Computed values

SnPdScLi [F-43m], neutral vacant Sn site, vs. pure elements, 32 atoms/cell
functional: PBEsol
ΔE<sub>f</sub>: 4.0 eV

ordered Cd<sub>0.75</sub>Zn<sub>0.25</sub>Se<sub>0.75</sub>Te<sub>0.25</sub> [Cm]
functional: HSE06
a-axis lattice constant: 16.07 Å
length of lattice vector b: 4.329 Å
c lattice constant: 7.531 Å
crystallographic density D<sub>x</sub>: 5.498 g/cc
mean nearest-neighbor separation: 2.597 Å
cell angle beta (conventional cell): 117.8 degrees

ZnBeSe<sub>2</sub>, (010)-oriented slab, ~8 Å thick ({110} of the parent cubic lattice)
functional: LDA+SOC
CBM depth below vacuum: 3.4 eV

AlCaAsO(11-20) surface [P6<sub>3</sub>mc], film thickness 9.7 Å
functional: HSE06
calculated band-gap energy: 2.9 eV

Au<sub>3</sub>LaGe(0 1 0) surface [Cm], film thickness 6.5 Å
functional: HSE06
remark: doubtful: it includes the strain energy of another functional's geometry
surface formation energy: 1.0 J m⁻²

AgNaF<sub>2</sub>(1 0 0) surface [R-3m], film thickness 13.6 Å
functional: PBEsol
mean nearest-neighbor separation: 2.082 Å
slab thickness d between the centres of the outermost atoms: 11.77 Å
shortest interatomic distance: 2.030 Å

ordered LaSe<sub>0.5</sub>S<sub>1.5</sub> [Imm2]
functional: r2SCAN+D4
remark: doubtful: it includes the strain energy of another functional's geometry
ΔE<sub>f</sub>: -2.2 eV/atom

NiMn<sub>2</sub>Pt<sub>6</sub>Fe<sub>3</sub> [C2/m]
functional: PBEsol
remark: not the ground state
E<sub>mix</sub> (ref. FePt<sub>2</sub>Ni and FePt<sub>2</sub>Mn, both P4/mmm): 2.040 meV/atom
polycrystalline Poisson's ratio ν (Hill average): 0.302
longitudinal sound speed in the polycrystalline material: 4.732 km s⁻¹
S-wave velocity of the polycrystalline material: 2.519 km s⁻¹
elastic Debye temperature θ<sub>D</sub>: 351.8 K

Nb2MoGa2 [P4/mbm], (101) surface, 10.9 Å film
functional: r2SCAN
calculated band-gap energy: 0.0 eV

In<sub>4</sub>Ca<sub>2</sub>SrO<sub>9</sub> [R32]
functional: r2SCAN
remark: doubtful: the cell and its end members may not have kept one structure
E<sub>mix</sub> (ref. Sr<sub>3</sub>In<sub>4</sub>O<sub>9</sub> and Ca<sub>3</sub>In<sub>4</sub>O<sub>9</sub>, both R32): -3.860 meV/atom

L21 CuNi<sub>2</sub>Sb(1 1 0) surface, film thickness 10.4 Å
functional: r2SCAN+rVV10
N(E) within ~0.2 eV of E<sub>F</sub>: 0.575 states/eV per atom

Sc2Br2Cl [C2/m], neutral Li interstitial, 30-atom cell
functional: r2SCAN+rVV10
remark: doubtful
total spin magnetic moment of the cell: 0.382 μ_B
largest single-site spin moment (m<sub>max</sub>): 0.101 μ_B

ordered In<sub>0.5</sub>Al<sub>0.5</sub>As<sub>0.5</sub>Sb<sub>0.5</sub>(1 1 0) surface [Pmn2<sub>1</sub>], film thickness 7.5 Å
functional: PBEsol
CBM depth below vacuum: 3.9 eV

Ti4C [R-3m], (10-11) surface, 7.7 Å film
functional: r2SCAN
mean nearest-neighbor separation: 2.341 Å
slab thickness d between the centres of the outermost atoms: 6.700 Å
shortest interatomic distance: 2.024 Å

GaAuZr<sub>4</sub> [P4/mcc], neutral native Ga interstitial, vs. pure elements, 24 atoms/cell
functional: PET-OMat-S (machine-learned potential)
ΔE<sub>f</sub>: 1.2 eV

Pb<sub>5</sub>Mg<sub>2</sub>S<sub>4</sub>Se<sub>3</sub> [R3m], neutral antisite S on the Se sublattice (site 2 of 3), vs. pure elements, 42 atoms/cell
functional: PET-OMAD-S (machine-learned potential)
ΔE<sub>f</sub>: -0.2 eV

Ag<sub>2</sub>GeS<sub>3</sub> [Cc]
functional: r2SCAN
calculated band-gap energy: 0.9 eV
experimental value: Ag2GeS3 (Cmc21): band gap = 1.98 eV (optical absorption edge)

cesium hexachloroselenate [Fm-3m], neutral native Cs interstitial, vs. pure elements, 36 atoms/cell
functional: r2SCAN
remark: doubtful
ΔE<sub>f</sub>: -0.8 eV

Cu6TaNbSe8 [I-4m2], P substituting for Se (next to 3 Cu and 1 Ta), 1 in 16
functional: HSE06
calculated maximum gap around the Fermi energy: 1.941 eV
calculated energy of the lowest unoccupied state relative to the highest occupied state: 0.000 eV

AuBa<sub>2</sub> [I4/mcm]
functional: PET-MAD-S 1.6 (machine-learned potential)
bulk elastic modulus: 24 GPa

ordered ScPtGa<sub>1.5</sub>Al<sub>0.5</sub>(0 1 0) surface [Cm], film thickness 4.2 Å
functional: optB88-vdW
work function Φ: 4.5 eV

silver chloride [R3m]
functional: r2SCAN
atomic volume: 27 Å3/atom
experimental value: AgCl (Fm-3m): volume = 21.33 Å³/atom (diffraction)

Au<sub>3</sub>BaGe [P4/nmm], In-on-Au substitution (site 1 of 3), dopant: In, 16.7%
functional: vdW-DF3-opt2
N(E) within ~0.4 eV of E<sub>F</sub>: 0.433 states/eV per atom

ordered Sn<sub>0.0625</sub>Si<sub>0.4375</sub>Ge<sub>0.5</sub> [P3m1], Bi-on-Si substitution (site 1 of 3), dopant: Bi, 7.14%
functional: HSE06
calculated energy of the lowest unoccupied state relative to the highest occupied state: 0.000 eV

ordered Hf<sub>0.5</sub>Zr<sub>1.5</sub>CN [Pmm2]
functional: r2SCAN+SOC
N(E) within ~0.4 eV of E<sub>F</sub>: 0.225 states/eV per atom

ordered Ba<sub>0.5</sub>Ca<sub>0.5</sub>TiO<sub>3</sub> [Pmm2]
functional: HISS
calculated band-gap energy: 4.4 eV

Rh<sub>3</sub>IrY<sub>2</sub>Ge<sub>4</sub> [C222], In-on-Ge substitution (next to 1 Ge and 4 Rh), 1/12 substitution
functional: r2SCAN
a-axis lattice constant: 5.850 Å
length of lattice vector b: 5.849 Å
c lattice constant: 10.37 Å
average distance from the impurity site to the 5 nearest atoms: 2.596 Å
ΔV/V (per-atom volumes): 1.720 %

Rh<sub>2</sub>IrHf [P4/mmm]
functional: SG4
N(E) within ~0.4 eV of E<sub>F</sub>: 0.868 states/eV per atom

Sc3Zr [P-6m2], (11-20) surface, 6.5 Å film
functional: LDA
N(E) within ~0.2 eV of E<sub>F</sub>: 1.842 states/eV per atom

Li<sub>9</sub>NS<sub>3</sub> [Pm-3m], neutral interstitial He, vs. pure elements, 52 atoms/cell
functional: HSE06
remark: doubtful: it includes the strain energy of another functional's geometry
ΔE<sub>f</sub>: 0.8 eV

TlLaSeTe(11-20) surface [R3m], film thickness 4.5 Å
functional: HSE06
mean nearest-neighbor separation: 2.964 Å
slab thickness d between the centres of the outermost atoms: 2.543 Å
shortest interatomic distance: 2.815 Å

Ni<sub>2</sub>Cr [I4/mmm]
functional: HSE12
N(E) within ~0.4 eV of E<sub>F</sub>: 0.609 states/eV per atom